First-principles data

AlMg6Zn in Amm2 was studied in HSE06, where its volume equals 20.7 Å³ per atom.

Ca6S5 in C2/m was studied in r2SCAN, where its volume equals 25.0 Å³ per atom.

Within PET-OMAD-S (machine-learned potential), InOSr3 in Pm-3m is found to have a volume of 27.2 Å³ per atom.

Br2I2Sn in C2/c (under 3 GPa) was studied in rVV10, where its volume equals 33.6 Å³ per atom.

Within r2SCAN+SOC, ordered Ba0.5Sr0.5CaSb in I4mm is found to have a volume of 36.3 Å³ per atom.

Within PBEsol, Br2Cl4Cs2Ru in I4/mmm is found to have a volume of 30.1 Å³ per atom.

AgMgSr2 in P4/mmm was studied in r2SCAN, where its volume equals 33.1 Å³ per atom.

Fe3Ge3HfRu3Ti2 in Imm2 was studied in HSE06, where its volume equals 13.2 Å³ per atom.

Within r2SCAN, BaNaO6Ti2 in P4/mmm is found to have a volume of 12.2 Å³ per atom.

Ga5IrTa3 in P-62m was studied in PBEsol, where its volume equals 15.6 Å³ per atom.

Within MS-PBEl, BGaNbTa in Cm is found to have a volume of 15.0 Å³ per atom.

Nb3Pd in Pm-3n was studied in optPBE-vdW, where its volume equals 17.6 Å³ per atom.

Within PBEsol, ordered Ge0.5Si0.5C in P-4m2 (under 5 GPa) is found to have a volume of 10.8 Å³ per atom.

Within Stillinger-Weber (force field), ordered Cd0.4Hg0.4Zn0.2S0.2Te0.8 in Cm is found to have a volume of 30.7 Å³ per atom.

In experiments on OV (Fm-3m), the volume is 8.74 Å³/atom (diffraction). Within HSE06, OV in R-3m is found to have a volume of 8.5 Å³ per atom.

As measured, Cu3VS4 (P-43m) has a volume of 19.59 Å³/atom (diffraction). Cu3VS4 in P-43m was studied in HSE06, where its volume equals 18.1 Å³ per atom.